Calculated properties

At the BEEF-vdW level, TiBi2 (Pnma) shows a DOS within ~0.4 eV of EF of 0.677 states/eV per atom.
At the GGA-PBEsol level, IrPt5 (C2/m) (at 4 GPa) shows an average volume per atom of 14.7 Å3/atom.
At the r2SCAN+D3(BJ) level, C10H8N2S2 (P21/c) shows a theoretical energy band gap of 2.97 eV.
According to GW (G0W0 from PBE), cesium hexafluoroplatinate(IV) (Cs2PtF6) (P-3m1) (+2.25% shear strain between [1-100] and [11-20]) has a theoretical energy band gap of 6.43 eV.
According to r2SCAN+D3(BJ), AsTe (C2/c) (at 3 GPa) has an a-axis lattice constant of 10.17 angstrom, a lattice parameter b of 9.095 angstrom, a length of lattice vector c of 9.614 angstrom, a mass density of 6.220 g/cm3, an average nearest-neighbor distance of 2.574 angstrom and an average distance from the Te site to its 2 nearest neighbors of 2.631 angstrom.
According to r²SCAN, NiFe (R-3m) has an average volume per atom of 11.2 Å3/atom. In experiments on NiFe (P4/mmm), the volume is 11.49 Å³/atom (diffraction).
According to HSE, Au2Sn (Fm-3m) has a DOS within ~0.2 eV of EF of 0.317 states/eV per atom and an average vF of 13.85 10⁵ m/s.
According to rev-vdW-DF2, Ac2SiI2 (P-3m1) (-2% biaxial strain in the (0001) plane) has an a-axis lattice constant of 4.532 angstrom, a length of lattice vector c of 11.19 angstrom, a mass density of 6.138 g/cm3, an average nearest-neighbor distance of 3.249 angstrom, a shortest Ac nearest-neighbour distance of 3.148 angstrom and a distance from Ac to its farthest first-shell neighbor of 3.402 angstrom.
According to HSE, Ge3S2Te4 (P3m1) (-0.5% biaxial strain in the (0001) plane) has a theoretical energy band gap of 0.00 eV.
According to LDA+U, Ba2UMnS6 (Fm-3m) (+1.5% uniaxial strain along [110], other dimensions held) has a net magnetization of 0.50 μ_B/atom.
According to LDA, PS2 (P-3m1) has an elastic stiffness constant C13 of 13.01 GPa, an elastic stiffness constant C33 of 53.81 GPa, an elastic stiffness constant C44 of 13.67 GPa and a ν (Hill average) of 0.272.
At the PET-OMat-S+D3(BJ) (machine-learned potential) level, mercuric bromide (HgBr2) (Cmc21) shows an average volume per atom of 32.5 Å3/atom. Experimentally, it has a volume of 32.73 Å³/atom (diffraction).
According to r²SCAN, Sc3YSe3S3 (R3) has a formation energy of -2.11 eV per atom.
At the LDA level, B4BiAsSb2 (Amm2) (-1.6% biaxial strain in the (001) plane) shows a strong optical absorption onset E_onset at 10 μm⁻¹ of 2.610 eV, a reflectivity at 589 nm of 36.21 %, a real refractive index (589 nm) of 4.020, an Im(ñ) at 589 nm of 0.085, a real refractive index (193 nm) of 1.554 and an Im(ñ) at 193 nm of 3.264.
At the r²SCAN level, V4FeSe4 (I4/m) (remark: doubtful) shows a mass density of 6.272 g/cm3, an average nearest-neighbor distance of 2.563 angstrom, an a-axis lattice constant of 9.100 angstrom, a length of lattice vector c of 3.680 angstrom and an average distance from the Se site to its 6 nearest neighbors of 2.589 angstrom.
At the GGA-PBEsol level, Ni3AgCu4 (P2/m) shows an average volume per atom of 11.6 Å3/atom.